tetragonal magnesium lithium phosphide (MgLiP) (P4/nmm, No. 129) was studied in hybrid DFT (HSE06), where its elastic constant C33 equals 120.5 GPa, its elastic constant C44 equals 61.16 GPa, its Poisson's ratio (Hill average) equals 0.185, its longitudinal speed of sound in a polycrystal equals 7.675 km/s, its transverse speed of sound in a polycrystal equals 4.773 km/s and its elastic Debye temperature equals 624.6 K.

Within r²SCAN+D3(BJ), hexagonal cadmium selenide (CdSe) (P6₃/mmc, No. 194) (relaxed from C2/m) is found to have an elastic constant C33 of 75.64 GPa, an elastic constant C44 of 17.99 GPa, an energy relative to the NiAs type structure of -12.05 meV/atom and a Poisson's ratio (Hill average) of 0.382. Measurements on CdSe (P63mc) find a Poisson's ratio of 0.38 (polycrystal, 295 K, from pulse-echo speeds of sound).

Within DFT (PBEsol), Rb2CaSe2O8 (R-3m) is found to have an elastic constant C33 of 78.87 GPa, an elastic constant C44 of 19.33 GPa, a Poisson's ratio (Hill average) of 0.297, a longitudinal speed of sound in a polycrystal of 4.118 km/s, a transverse speed of sound in a polycrystal of 2.214 km/s and an elastic Debye temperature of 295.0 K.

Within DFT (PBEsol), hexagonal zirconium zinc silicide (Zr₃Zn₄Si₂) (P6̄2m, No. 189) is found to have an elastic constant C33 of 188.2 GPa, an elastic constant C44 of 104.4 GPa, a Poisson's ratio (Hill average) of 0.334, a longitudinal speed of sound in a polycrystal of 5.360 km/s, a transverse speed of sound in a polycrystal of 2.679 km/s and an elastic Debye temperature of 354.5 K.

β-RbCuC₂ was studied in DFT (LDA), where its elastic constant C33 equals 363.4 GPa, its elastic constant C44 equals 1.30 GPa and its Poisson's ratio (Hill average) equals 0.306.

H2Mg2O3 (P-3m1) was studied in BEEF-vdW, where its elastic constant C33 equals 38.42 GPa, its elastic constant C44 equals 11.64 GPa and its Poisson's ratio (Hill average) equals 0.227.

Within DFT (r2SCAN), rhombohedral bismuth indium zirconium telluride (Bi₃In₃ZrTe₈) (R3̄m, No. 166) is found to have an elastic constant C33 of 36.00 GPa, an elastic constant C44 of 28.53 GPa, a Poisson's ratio (Hill average) of 0.213, a longitudinal speed of sound in a polycrystal of 2.927 km/s, a transverse speed of sound in a polycrystal of 1.767 km/s and an elastic Debye temperature of 178.0 K.

Within hybrid DFT (HSE06), trigonal strontium lead telluride (SrPb₂Te₃) (P3̄m1, No. 164) is found to have an elastic constant C33 of 59.31 GPa, an elastic constant C44 of 35.77 GPa, a Poisson's ratio (Hill average) of 0.250, a longitudinal speed of sound in a polycrystal of 3.212 km/s, a transverse speed of sound in a polycrystal of 1.854 km/s and an elastic Debye temperature of 186.1 K.

Nb2RuTi3 (P63/mmc) was studied in DFT (PBEsol), where its elastic constant C33 equals 286.7 GPa, its elastic constant C44 equals 65.05 GPa, its Poisson's ratio (Hill average) equals 0.319, its longitudinal speed of sound in a polycrystal equals 6.059 km/s, its transverse speed of sound in a polycrystal equals 3.125 km/s and its elastic Debye temperature equals 411.1 K.

hexagonal intermetallic BaRu₃Cu₂ (P6/mmm, No. 191) was studied in HSEsol, where its elastic constant C33 equals 247.9 GPa, its elastic constant C44 equals 59.85 GPa, its Poisson's ratio (Hill average) equals 0.389, its longitudinal speed of sound in a polycrystal equals 4.633 km/s, its transverse speed of sound in a polycrystal equals 1.972 km/s and its elastic Debye temperature equals 259.9 K.

Within DFT (PBEsol), tetragonal intermetallic LaAuIn₅ (P4/mmm, No. 123) is found to have an elastic constant C33 of 106.1 GPa, an elastic constant C44 of 23.19 GPa, a Poisson's ratio (Hill average) of 0.311, a longitudinal speed of sound in a polycrystal of 3.421 km/s, a transverse speed of sound in a polycrystal of 1.790 km/s and an elastic Debye temperature of 204.3 K.

tetragonal barium ruthenium zinc nitride (Ba₂RuZnN) (P4/mmm, No. 123) was studied in DFT (LDA), where its elastic constant C33 equals 312.7 GPa, its elastic constant C44 equals 23.10 GPa, its Poisson's ratio (Hill average) equals 0.294, its longitudinal speed of sound in a polycrystal equals 4.254 km/s, its transverse speed of sound in a polycrystal equals 2.296 km/s and its elastic Debye temperature equals 266.2 K.

Within DFT (PBEsol), tetragonal yttrium aluminum sulfide (Y₄AlS₃) (I4/mmm, No. 139) (fixed Y₄InS₃ cell) is found to have an elastic constant C33 of 188.6 GPa, an elastic constant C44 of 32.82 GPa, a Poisson's ratio (Hill average) of 0.233, a longitudinal speed of sound in a polycrystal of 5.524 km/s, a transverse speed of sound in a polycrystal of 3.260 km/s and an elastic Debye temperature of 380.9 K.

hexagonal scandium vanadium boride (ScV₂B₆) (P6/mmm, No. 191) (ordered P6/mmm structure with 42% unlike-atom pairs) was studied in DFT (PBEsol), where its elastic constant C33 equals 449.0 GPa, its elastic constant C44 equals 252.6 GPa, its highest zone-centre vibration of the computed cell equals 951.9 cm⁻¹, its energy relative to the P6/mmm order with 50% unlike pairs equals -13.86 meV/atom, its Poisson's ratio (Hill average) equals 0.136 and its longitudinal speed of sound in a polycrystal equals 11.23 km/s.

tetragonal barium calcium sulfide (Ba₃CaS₄) (P4/mmm, No. 123) (fixed Ba₃CaSe₄ cell) was studied in DFT (r2SCAN), where its elastic constant C33 equals 55.72 GPa, its elastic constant C44 equals 21.47 GPa, its Poisson's ratio (Hill average) equals 0.189, its longitudinal speed of sound in a polycrystal equals 4.036 km/s, its transverse speed of sound in a polycrystal equals 2.500 km/s and its elastic Debye temperature equals 252.4 K.

rhombohedral zirconium sulfide (ZrS₂) (R3̄m, No. 166) was studied in DFT (LDA), where its elastic constant C33 equals 41.98 GPa, its elastic constant C44 equals 2.82 GPa and its Poisson's ratio (Hill average) equals 0.298.

Within rev-vdW-DF2, SnS2 (R-3m) (on the lattice of SnSe2) is found to have an elastic constant C33 of 4.01 GPa, an elastic constant C44 of 5.01 GPa and a Poisson's ratio (Hill average) of 0.135.

trigonal tungsten ruthenium platinum silicide (W₂RuPt₂Si₄) (P3m1, No. 156) was studied in DFT (PBEsol), where its elastic constant C33 equals 293.5 GPa, its elastic constant C44 equals 46.75 GPa, its Poisson's ratio (Hill average) equals 0.384, its longitudinal speed of sound in a polycrystal equals 4.954 km/s, its transverse speed of sound in a polycrystal equals 2.152 km/s and its elastic Debye temperature equals 285.6 K.

tetragonal intermetallic Pt₂AgCu₃ (P4/mmm, No. 123) was studied in DFT (r2SCAN), where its elastic constant C33 equals 185.2 GPa, its elastic constant C44 equals 90.71 GPa, its Poisson's ratio (Hill average) equals 0.356, its longitudinal speed of sound in a polycrystal equals 4.256 km/s, its transverse speed of sound in a polycrystal equals 2.014 km/s and its elastic Debye temperature equals 281.7 K.

tetragonal intermetallic Pt₄Pd₄Ga (I4/mmm, No. 139) was studied in DFT (r2SCAN), where its elastic constant C33 equals 270.0 GPa, its elastic constant C44 equals 85.47 GPa, its Poisson's ratio (Hill average) equals 0.382, its longitudinal speed of sound in a polycrystal equals 4.331 km/s, its transverse speed of sound in a polycrystal equals 1.894 km/s and its elastic Debye temperature equals 258.9 K.

rhombohedral intermetallic Mg₄Pt₂PdIn (R3̄m, No. 166) (fixed Mg₄Pt₂PdAg cell) was studied in DFT (r2SCAN), where its elastic constant C33 equals 228.9 GPa, its elastic constant C44 equals 36.69 GPa, its Poisson's ratio (Hill average) equals 0.350, its longitudinal speed of sound in a polycrystal equals 4.407 km/s, its transverse speed of sound in a polycrystal equals 2.118 km/s and its elastic Debye temperature equals 281.0 K.

tetragonal Ag₂LiSbTe₄ (I4̄2m, No. 121) was studied in DFT (r2SCAN), where its elastic constant C33 equals 41.96 GPa, its elastic constant C44 equals 15.83 GPa, its Poisson's ratio (Hill average) equals 0.348, its longitudinal speed of sound in a polycrystal equals 2.901 km/s, its transverse speed of sound in a polycrystal equals 1.402 km/s and its elastic Debye temperature equals 145.9 K.

MgZrN2 (P3m1) was studied in DFT (PBEsol), where its elastic constant C33 equals 342.7 GPa, its elastic constant C44 equals 27.09 GPa, its Poisson's ratio (Hill average) equals 0.333, its longitudinal speed of sound in a polycrystal equals 7.422 km/s, its transverse speed of sound in a polycrystal equals 3.716 km/s and its elastic Debye temperature equals 533.9 K.

Within DFT (PBEsol), rhombohedral SrCdS₂O₈ (R3̄, No. 148) (fixed SrMgS₂O₈ cell) is found to have an elastic constant C33 of 100.5 GPa, an elastic constant C44 of 48.23 GPa, a Poisson's ratio (Hill average) of 0.317, a longitudinal speed of sound in a polycrystal of 5.463 km/s, a transverse speed of sound in a polycrystal of 2.826 km/s and an elastic Debye temperature of 415.2 K.